copper, neutral H at an interstitial site, 27 atoms per supercell / DFT-PBE / density of electronic states g(E) within roughly 0.4 eV on either side of the Fermi level 0.294 states/eV per atom
fcc titanium(110) surface, 12.9 Å thin film / DFT-PBEsol / workfunction 3.4 eV [observed: Ti (P63/mmc): work function 4.33 eV]
O<sub>4</sub>Sc<sub>2</sub>Zn (R3m) / DFT-PBEsol / mass per unit volume 4.413 g/cm³ / mean NN distance 2.028 Å / cell length a 6.227 Å / unit-cell parameter c 14.74 Å / mean bond length at the Zn site for 4-fold coordination 2.068 Å
delta-tungsten mononitride (P-6m2), O dopant on a N site, site fraction 1/18 / DFT (LDA) / density of electronic states g(E) within roughly 0.4 eV on either side of the Fermi level 0.451 states/eV per atom
L12 MnNi3 (Pm-3m), (111) surface, 4.1 Å film / RPBE / magnetic moment 1.4 μ_B/atom
ordered ZnGa<sub>0.5</sub>Al<sub>1.5</sub>O<sub>4</sub> (R-3m) / HSE06@PBE / computed maximum gap around the Fermi energy 5.194 eV / computed HOMO-LUMO gap 5.194 eV
InN<sub>3</sub>ScY(010) surface (Imm2), 9.4 Å thin film / PET-OMat-S (machine-learned potential) / specific surface energy 0.8 J/m²
Cd5S4Se (R3m), (11-20) surface, 8.3 Å film / DFT-PBEsol / CBM depth below vacuum 4.3 eV
AsPTe<sub>2</sub>Th<sub>2</sub> (P-4m2) / DFT-PBEsol / cell volume per atom 26 Å³ per atom
CrHTi(010) surface (Amm2), 6.4 Å thin film / PW91 (remark: doubtful) / density of electronic states g(E) within roughly 0.2 eV on either side of the Fermi level 0.984 states/eV per atom
Mg<sub>3</sub>SSe<sub>2</sub> (P3m1), Cl dopant on a S site, site fraction 1/4 / DFT (LDA) / computed maximum gap around the Fermi energy 1.897 eV / computed HOMO-LUMO gap 0.000 eV
Al (I4/mmm) / DFT-PBE / mass per unit volume 2.721 g/cm³ / mean bond length at the Al site for 12-fold coordination 2.856 Å [observed: Al (Fm-3m): density 2.7 g/cm³ (cast)]
C<sub>3</sub>GePb<sub>4</sub> (P-4m2), neutral antisite C on the Pb sublattice (next to 2 C), 32-atom supercell, referenced to the pure elements / rev-vdW-DF2 (remark: doubtful: it includes the strain energy of another functional's geometry) / formation enthalpy -2.1 eV
cuprite copper(I) oxide(111) surface, 12.4 Å thin film / DFT-PBEsol (remark: doubtful: it includes the strain energy of another functional's geometry) / specific surface energy 1.0 J/m²
Al<sub>5</sub>As<sub>4</sub>GaP<sub>2</sub>(010) surface (Cm), 12.0 Å thin film / DFT-PBE / mean NN distance 2.405 Å / film thickness (nucleus to nucleus) 10.68 Å / minimum nearest-neighbour distance 2.342 Å
ordered Al<sub>0.875</sub>In<sub>0.125</sub>P<sub>0.5</sub>As<sub>0.25</sub>Sb<sub>0.25</sub> (Cm) / DFT-PBEsol / effective mass of electrons 0.35 m_e
CdInNi<sub>2</sub>Zr (Cmmm) / DFT-PBEsol / density of electronic states g(E) within roughly 0.4 eV on either side of the Fermi level 0.617 states/eV per atom
fluorite-type Al<sub>2</sub>Cu (Fm-3m), Mn dopant on a Cu site, site fraction 1/8 / WC / density of electronic states g(E) within roughly 0.4 eV on either side of the Fermi level 0.375 states/eV per atom / spin polarization around the Fermi energy -1.28 % / total magnetic moment per cell 1.663 μ_B / largest on-site spin moment 1.627 μ_B
rhombohedral CFK3O3 (#167), neutral F-site vacancy (V_F), 32-site supercell / DFT-PBE / total magnetic moment per cell 1 μ_B / largest on-site spin moment 0.019 μ_B
ordered GaP<sub>0.4</sub>As<sub>0.6</sub> (Imm2) / MACE-MPA-0 (machine-learned potential) / lowest zone-center optical phonon frequency (negative if imaginary) 65.66 cm⁻¹
IrNiSi2 (Pmn21) / PET-OMat-S (machine-learned potential) / cell volume per atom 14 Å³ per atom
ordered In<sub>0.5</sub>Ga<sub>0.5</sub>(110) surface (Pm-3m), 15.0 Å thin film / DFT-PBEsol (remark: doubtful) / density of electronic states g(E) within roughly 0.2 eV on either side of the Fermi level 0.393 states/eV per atom
ordered In<sub>0.5</sub>Ga<sub>0.5</sub>N(11-20) surface (P3m1), 6.7 Å thin film / PET-OMat-S (machine-learned potential) / specific surface energy 1.2 J/m²
PtSe2 (C2/m) / PBE+D3(BJ) / density of electronic states g(E) within roughly 0.4 eV on either side of the Fermi level 0.257 states/eV per atom / free-carrier plasma energy averaged over all directions 2.888 eV / ρ<sub>0λ</sub> averaged over transport directions 28.57 10⁻¹⁶ Ω m² [observed: PtSe2 (P-3m1): plasma energy 1.09 eV (in the basal plane, 10 K, Drude-Lorentz fit to infrared conductivity)]
ordered Mg<sub>0.5</sub>Zn<sub>0.5</sub>SiN<sub>2</sub> (Pc), neutral N-site vacancy (site 4 of 4), 32 atoms per supercell / DFT-PBE / greatest distance moved by any host atom 0.130 Å
HfSSe (P3m1), sheet, 1 layer / DFT-r2SCAN (remark: doubtful) / IP 6.0 eV
InO<sub>3</sub>Sc(11-20) surface (R3c), 5.4 Å thin film / SCAN / IP 6.2 eV
ordered W<sub>0.5</sub>Mo<sub>0.5</sub>Te<sub>2</sub> (Cm) / PBE+D3(BJ) / reciprocal of the direction-averaged inverse hole effective mass 1.436 m_e / shear modulus (VRH average) 36.08 GPa / polycrystalline Young's modulus (Hill) 86.50 GPa / polycrystalline Poisson's ratio ν (Hill average) 0.199
MnTiSb2 (P-3m1) / DFT-PBEsol / density of electronic states g(E) within roughly 0.2 eV on either side of the Fermi level 0.759 states/eV per atom / mean Fermi velocity ⟨v<sub>F</sub>⟩ 3.327 10⁵ m/s / spin polarization around the Fermi energy 10.99 % / largest on-site spin moment 3.332 μ_B
magnesium scandium sulfide thiospinel, neutral S-site vacancy, 28 atoms per supercell / PBE0 / computed maximum gap around the Fermi energy 1.550 eV / computed HOMO-LUMO gap 1.516 eV [observed: undoped MgSc2S4 (Fd-3m): band gap 3.0 eV (powder, 300 K, optical)]
AlInN<sub>6</sub>Sc<sub>4</sub>(010) surface (Pmmn), 14.2 Å thin film / optB88-vdW / computed direct band gap 0.527 eV
MoSeTe (R3m) / PET-OMAD-S+D3(BJ) (machine-learned potential) / cell volume per atom 21 Å³ per atom